Computed values

ordered Si0.5Ge0.5 (P3m1) by LDA (remark: without LO-TO splitting) => highest-frequency Γ mode without LO–TO splitting 415 cm-1 [experiment: Si0.5Ge0.5 (diamond-type random alloy, Fd-3m): highest zone-centre phonon 490 cm⁻¹ (film, 300 K, Raman scattering)]
Al2Ni3Ca (P6/mmm), 2 GPa by LDA (remark: without LO-TO splitting) => highest-frequency Γ mode without LO–TO splitting 417 cm-1
NiV5 (Cmmm), keeping the V5Pt lattice by SevenNet-l3i5 (machine-learned potential) (remark: without LO-TO splitting) => highest-frequency Γ mode without LO–TO splitting 210 cm-1
W2Cr3Fe (Amm2), on the lattice of W2Cr3Mo by PBEsol (remark: without LO-TO splitting) => highest-frequency Γ mode without LO–TO splitting 278 cm-1
Hg5MgSe4Te2 (P3m1), biaxial ε_∥ = +1%, (0001) plane by PET-MAD-S 1.6 (machine-learned potential) (remark: without LO-TO splitting) => highest-frequency Γ mode without LO–TO splitting 253 cm-1
Cd2BeO3 (Imm2) by PET-OMat-S (machine-learned potential) (remark: without LO-TO splitting) => highest-frequency Γ mode without LO–TO splitting 736 cm-1
PdV3N (Pm-3m) by PBEsol (remark: without LO-TO splitting) => highest-frequency Γ mode without LO–TO splitting 733 cm-1
Ti2Nb3HfN6 (P3m1) by PBEsol (remark: without LO-TO splitting) => highest-frequency Γ mode without LO–TO splitting 678 cm-1
RuTaAs (F-43m) by PBEsol (remark: without LO-TO splitting) => highest-frequency Γ mode without LO–TO splitting 247 cm-1
Hf4AsC2S (P-6m2) by PBEsol (remark: without LO-TO splitting) => highest-frequency Γ mode without LO–TO splitting 585 cm-1
TiNiGe (Pnma), +2% uniaxial strain along [010], other dimensions held by PBEsol (remark: without LO-TO splitting) => highest-frequency Γ mode without LO–TO splitting 304 cm-1
In3AlZn2Y6 (I4mm) by PET-MAD-S 1.6 (machine-learned potential) (remark: without LO-TO splitting) => highest-frequency Γ mode without LO–TO splitting 230 cm-1
PtAg7 (Fm-3m) by PET-OMAD-S (machine-learned potential) (remark: without LO-TO splitting) => highest-frequency Γ mode without LO–TO splitting 187 cm-1
Ca3PbS4 (P4/mmm) by PBEsol (remark: without LO-TO splitting) => highest-frequency Γ mode without LO–TO splitting 275 cm-1
InAlPAs (P3m1), +4.5% shear strain between [1-100] and [0001] by r2SCAN (remark: without LO-TO splitting) => highest-frequency Γ mode without LO–TO splitting 431 cm-1
ordered GeS0.5Se1.5 (C2) by PBEsol (remark: without LO-TO splitting) => highest-frequency Γ mode without LO–TO splitting 361 cm-1
Sr4Sb2O (I4mm), +2% uniaxial strain along [001] by PBEsol (remark: without LO-TO splitting) => highest-frequency Γ mode without LO–TO splitting 292 cm-1
FeAg2Cu (P4/mmm) by PET-OMat-S (machine-learned potential) (remark: without LO-TO splitting) => highest-frequency Γ mode without LO–TO splitting 204 cm-1
Al3PtRu2 (Cmmm), 1.5 GPa by PBEsol (remark: without LO-TO splitting) => highest-frequency Γ mode without LO–TO splitting 357 cm-1
Zr2HfSiO8 (P-42m) by MACE-MPA-0 (machine-learned potential) (remark: without LO-TO splitting) => highest-frequency Γ mode without LO–TO splitting 766 cm-1
BiLi2RbBr3Cl3 (P1) by PBEsol (remark: without LO-TO splitting) => highest-frequency Γ mode without LO–TO splitting 282 cm-1
Pt5Ag (C2/m) by PET-OMat-S (machine-learned potential) (remark: without LO-TO splitting) => highest-frequency Γ mode without LO–TO splitting 192 cm-1
BaMgCd (P-6m2), on the lattice of BaMgAg by PBEsol (remark: without LO-TO splitting) => highest-frequency Γ mode without LO–TO splitting 230 cm-1
ZrHfCa2SbP3 (Pm), (001) in-plane biaxial strain of +1%, no out-of-plane cell relaxation by PBEsol (remark: without LO-TO splitting) => highest-frequency Γ mode without LO–TO splitting 309 cm-1
SnCdLi2Br6 (R3), biaxial ε_∥ = -1.5%, (10-10) plane by PBEsol (remark: without LO-TO splitting) => highest-frequency Γ mode without LO–TO splitting 252 cm-1
MgK2H3F (Immm) by r2SCAN+D4 (remark: without LO-TO splitting) => highest-frequency Γ mode without LO–TO splitting 1242 cm-1
Al2CuLiSe4 (I-4) by PET-MAD-S 1.6 (machine-learned potential) (remark: without LO-TO splitting) => highest-frequency Γ mode without LO–TO splitting 379 cm-1
Ga2AgPd2 (P-3m1) by PBEsol (remark: without LO-TO splitting) => highest-frequency Γ mode without LO–TO splitting 226 cm-1
HfBaF6 (R-3m) by PBEsol (remark: without LO-TO splitting) => highest-frequency Γ mode without LO–TO splitting 599 cm-1
CdRb2F2Br2 (I4/mmm) by WC (remark: without LO-TO splitting) => highest-frequency Γ mode without LO–TO splitting 293 cm-1
Al2GaN3 (P63mc) by r2SCAN (remark: without LO-TO splitting) => highest-frequency Γ mode without LO–TO splitting 865 cm-1
Hf2Nb2C3N (Pmmm) by PET-OMat-S (machine-learned potential) (remark: without LO-TO splitting) => highest-frequency Γ mode without LO–TO splitting 665 cm-1